DFT results

PET-OMAD-S (machine-learned potential) predicts that In4Sb3As [P-43m, cubic] has a Voigt–Reuss–Hill shear modulus of 20.67 GPa, an aggregate Young's modulus Y (VRH) of 53.52 GPa, a largest normal-mode wavenumber at the simulation cell's Brillouin-zone center of 193.0 cm⁻¹, a mixing enthalpy with respect to F-43m InAs and F-43m InSb of 11.65 meV/atom, a ν_H of 0.294 and a H_V (empirical estimate) of 3.122 GPa.

MACE-MPA-0 (machine-learned potential) gives AuGa2 [Fm-3m, cubic] a Voigt–Reuss–Hill shear modulus of 13.73 GPa, an aggregate Young's modulus Y (VRH) of 38.56 GPa, an elastic stiffness constant C11 of 78.58 GPa, an elastic stiffness constant C12 of 61.40 GPa, an elastic stiffness constant C44 of 18.80 GPa and a ν_H of 0.404.

DFT (PBEsol) gives AlBAs2 [P-4m2, tetragonal] a Voigt–Reuss–Hill shear modulus of 61.54 GPa, an aggregate Young's modulus Y (VRH) of 152.1 GPa, a largest normal-mode wavenumber at the simulation cell's Brillouin-zone center of 603.8 cm⁻¹, a ν_H of 0.235, a polycrystalline P-wave velocity of 6.417 km s⁻¹ and a polycrystalline transverse sound velocity of 3.775 km s⁻¹.

DFT (PBEsol) predicts that boron nitride [F-43m, cubic] (pressure: 5 GPa) has a Voigt–Reuss–Hill shear modulus of 398.2 GPa, an aggregate Young's modulus Y (VRH) of 899.8 GPa, an elastic stiffness constant C11 of 815.7 GPa, an elastic stiffness constant C12 of 199.7 GPa and an elastic stiffness constant C44 of 472.9 GPa. As measured, BN (cubic (c-BN), F-43m) at ambient pressure has a C11 of 820 GPa. As measured, BN (cubic, F-43m) at ambient pressure has a shear modulus of 409 GPa (isotropic average), a Young's modulus of 850 GPa (polycrystal, bulk, 100 nm indent depth, nanoindentation), a C12 of 190 GPa (298 K) and a C44 of 480 GPa.

DFT (PBEsol) predicts that alpha-germanium(II) telluride [R3m, rhombohedral] (pressure: 4 GPa) has a Voigt–Reuss–Hill shear modulus of 46.51 GPa, an aggregate Young's modulus Y (VRH) of 112.9 GPa, an elastic stiffness constant C11 of 136.2 GPa, an elastic stiffness constant C12 of 26.56 GPa, an elastic stiffness constant C13 of 44.86 GPa and an elastic stiffness constant C33 of 90.82 GPa. Experiment gives GeTe (R3m) at ambient pressure a shear modulus of 23.4 GPa (ultrasonic pulse-echo time of flight) and a Young's modulus of 50.9 GPa (resonant ultrasound spectroscopy at room temperature).

DFT (PBEsol) gives zincblende zinc monoselenide a Voigt–Reuss–Hill shear modulus of 28.72 GPa, an aggregate Young's modulus Y (VRH) of 75.24 GPa, an elastic stiffness constant C11 of 89.68 GPa, an elastic stiffness constant C12 of 54.12 GPa and an elastic stiffness constant C44 of 39.61 GPa. In the lab, it shows a shear modulus of 29.1 GPa, a Young's modulus of 70.97 GPa, a C11 of 81 GPa (cubic, 293 K), a C12 of 49.8 GPa (298 K) and a C44 of 39.84 GPa (zinc blende).

DFT (PBEsol) predicts that B2 AlNi [Pm-3m] has a Voigt–Reuss–Hill shear modulus of 79.47 GPa, an aggregate Young's modulus Y (VRH) of 206.8 GPa, an elastic stiffness constant C11 of 224.8 GPa, an elastic stiffness constant C12 of 147.9 GPa, an elastic stiffness constant C44 of 128.6 GPa and a largest normal-mode wavenumber at the simulation cell's Brillouin-zone center of 343.9 cm⁻¹. In experiments on it, the shear modulus is 71.5 GPa (B2, 298 K), the Young's modulus is 184 GPa (293 K), the C11 is 211.5 GPa (single crystal), the C12 is 135.4 GPa (single crystal) and the C44 is 112.1 GPa (single crystal).

PET-OMAD-S (machine-learned potential) predicts that ZrSc3N4 [Pm-3m, cubic] has a Voigt–Reuss–Hill shear modulus of 173.0 GPa, an aggregate Young's modulus Y (VRH) of 405.9 GPa, a largest normal-mode wavenumber at the simulation cell's Brillouin-zone center of 535.8 cm⁻¹, a mixing enthalpy with respect to Fm-3m ZrN and Fm-3m ScN of -37.76 meV/atom, a ν_H of 0.173 and a polycrystalline P-wave velocity of 9.172 km s⁻¹.